TaSiC2 in P3m1, In(Ta) (site 1 of 2), under +1.5% of biaxial strain in the (0001) plane (on the ordered crystal's own axes), 1 in 8
functional: PBE
energy of substitution: 2.1 eV

Ag2Ni3Sn2(001) surface in C2/m, 10.2 Å film
functional: PET-OMat-S (machine-learned potential)
surface energy per unit area: 1.0 J m⁻²

PdNiGe2 in P21/m, (010) surface, 5.2 Å film
functional: vdW-DF
remark: doubtful
DOS near E_F (about ±0.2 eV): 0.405 states/eV per atom

Cd5Se3Te2(100) surface in Imm2, 9.0 Å film
functional: bond-order (force field)
surface energy per unit area: 0.7 J m⁻²

chalcopyrite CuInTe2(110) surface, 4.4 Å film
functional: HSE06
computed E_g^dir: 1.792 eV
measured: bulk CuInTe2 (I-42d): band gap 0.98 eV

Sn4Te3S in Pm-3m
functional: r²SCAN
crystallographic density D_x: 6.048 g cm⁻³
avg. NN distance r_NN: 3.126 Å
a: 6.251 Å
average nearest-neighbor distance around Te (CN = 6): 3.126 Å
average nearest-neighbor distance around S (CN = 6): 3.126 Å

PtPd(110) surface in I41/amd, 5.6 Å film
functional: EAM (force field)
surface energy per unit area: 2.2 J m⁻²

Pb2SSe in R-3m, neutral Se(S), 28-atom cell, from the pure elements
functional: PET-OMat-S (machine-learned potential)
E_form: 0.0 eV

HfSiC2 in P3m1, P(C) (next to 1 Hf and 3 Si), 8.33% P
functional: PBE0
remark: doubtful: the moment doesn't fit the electron count, so bands are partly filled on this k-mesh
computed widest gap in the density of states around E_F: 1.730 eV
computed gap between the highest occupied and lowest unoccupied levels: 0.000 eV
total spin magnetic moment of the cell: 0.556 Bohr magnetons
maximum local spin moment: 0.111 Bohr magnetons

Mn2AlSb(001) surface in P21, 14.8 Å film
functional: PBE
vacuum work function: 4.1 eV

WMoSi4(001) surface in I41/amd, 7.8 Å film
functional: PBEsol
avg. NN distance r_NN: 2.527 Å
film thickness (nucleus to nucleus): 6.314 Å
minimum atomic pair distance r_min: 2.511 Å

W2Mo2S5Te3 in Cm
functional: PET-OMat-S+D3(BJ) (machine-learned potential)
Voigt–Reuss–Hill shear modulus: 26.27 GPa
aggregate Young's modulus Y (VRH): 66.39 GPa
Poisson's ratio (Voigt–Reuss–Hill average): 0.264